Crystal	Space group	Case	Theory	Remark	Result	measured
Gd2Co7-type Co₇Th₂	-	-	r²SCAN	-	mass density 10.97 g/cm^3; E_compound − E_competing phases 53 meV/atom; E_coh 5.03 eV atom⁻¹; density of states at the Fermi level 1.00 per eV per atom	-
Zr2Cr3B14	P-6m2	-	r²SCAN	-	volume 8.4 Å³ per atom	-
BeKAsO₄	P6₃, hexagonal	-	r²SCAN	-	volume 13.4 Å³ per atom	-
IrP₃H₃	C2/m, monoclinic	-	HSE	-	theoretical smallest direct gap 2.68 eV	-
AlPO₄	C2, monoclinic	-	r²SCAN	-	mass density 1.96 g/cm^3; E_compound − E_competing phases 21 meV/atom; E_coh 5.90 eV atom⁻¹	AlPO4 (phase not stated): density = 2566 kg/m³ (298 K)
Mn₃Ni₂Li₃O₈	R3̄, rhombohedral	-	r2SCAN+rVV10	-	theoretical band gap E_g 0.82 eV	-
VAgNa₄Cl₈	Cmmm, orthorhombic	-	r2SCAN+rVV10	-	formation energy -1.80 eV atom⁻¹	-
NiZr₂P₂	P6₃/mmc, hexagonal	-	r²SCAN	-	formation energy -1.42 eV atom⁻¹	-
La2InSn2	Immm	-	r²SCAN	-	volume 30.3 Å³ per atom	-
CoMnS2	P3m1	-	r2SCAN+rVV10	-	formation energy -0.76 eV atom⁻¹	-
ZrPdH3	Cmcm	-	r²SCAN	-	magnetic moment per atom 0.00 μ_B/atom	-
AlRe₂Ta	Fm3̄m, cubic	-	r²SCAN	-	volume 15.2 Å³ per atom	-
Pt₅Sc₃	P4/mmm, tetragonal	-	GGA-PBE	-	volume 16.9 Å³ per atom	-
Pa₂SrO₆	Pnma, orthorhombic	-	r²SCAN	-	formation energy -3.75 eV atom⁻¹	-
GaNbHfC	P3m1, trigonal	-	GGA-PBEsol	-	magnetic moment per atom 0.00 μ_B/atom	-
Mn₃Na₂S₄	I4̄2m, tetragonal	-	r²SCAN	the magnetic order is undecided	site magnetic moment (max.) 4.14 μB; magnetisation μ_0M 0.27 T; FM stabilisation energy against the most favourable competing order -331 meV per magnetic atom	-
MnNiAs	P-62m	-	r²SCAN	-	mass density 7.64 g/cm^3	-
CoCuSe₂Br₄	Fdd2, orthorhombic	-	r2SCAN+rVV10	-	mass density 5.22 g/cm^3; E_coh 2.88 eV atom⁻¹	-
RuMgSr₂O₆	I4/m, tetragonal	-	GGA-PBE	-	formation energy -2.14 eV atom⁻¹	-
PbAl2S4	I422	no spin	r2SCAN+rVV10	-	volume 22.9 Å³ per atom	-
ordered Cs₀.₅Na₀.₅PS₃	C2, monoclinic	-	r2SCAN+rVV10	-	formation energy -0.77 eV atom⁻¹	-
TcWNa₂O₆	R3, rhombohedral	-	r²SCAN	-	formation energy -2.06 eV atom⁻¹	-
VCl3	R-3c	-	r2SCAN+rVV10	-	mass density 3.15 g/cm^3; E_coh 3.85 eV atom⁻¹; density of states at the Fermi level 0.094 per eV per atom	VCl3 (R-3): density = 2.82 g/cm³ (293 K, pyknometry), cohesive energy = 3.76 eV per atom (heats of formation)
FeOsCl8	P2/c	-	r2SCAN+U+rVV10	-	site magnetic moment (max.) 3.86 μB; magnetisation μ_0M 0.00 T; FM stabilisation energy against the most favourable competing order -51 meV per magnetic atom	-
NiThP	P2₁3, cubic	-	r²SCAN	-	magnetic moment per atom 0.00 μ_B/atom	-
Zr₂LaNaO₆	R3, rhombohedral	-	r2SCAN+rVV10	-	magnetic moment per atom 0.00 μ_B/atom	-
CsY5CoI8	P4/m	-	r2SCAN+U+rVV10	-	site magnetic moment (max.) 1.53 μB; magnetisation μ_0M 0.00 T; FM stabilisation energy against the most favourable competing order -102 meV per magnetic atom	-
Ba₂TeF₂	I4/mmm, tetragonal	-	an optimally tuned hybrid (PBE-based, with a spin-orbit correction)	-	min. direct gap minus E_g (optimally tuned hybrid DFT) 0.01 eV	-
Bi₄O₅Se	P2/c, monoclinic	compare: mixture	RPBE	-	RPBE equilibrium volume 21.83 Å³ per atom; E_form (GGA-RPBE) -0.926 eV atom⁻¹	-
As₈S₉Cl₂	P1, triclinic	-	r2SCAN+D4	-	magnetic moment per atom 0.00 μ_B/atom	-
WNiHg₂O₆	P1, triclinic	-	r²SCAN	-	volume 14.6 Å³ per atom	-
RbFeO2	I-4	-	r2SCAN+U	-	volume 16.5 Å³ per atom	RbFeO2 (Pbca): volume = 16.86 Å³/atom (298 K, diffraction)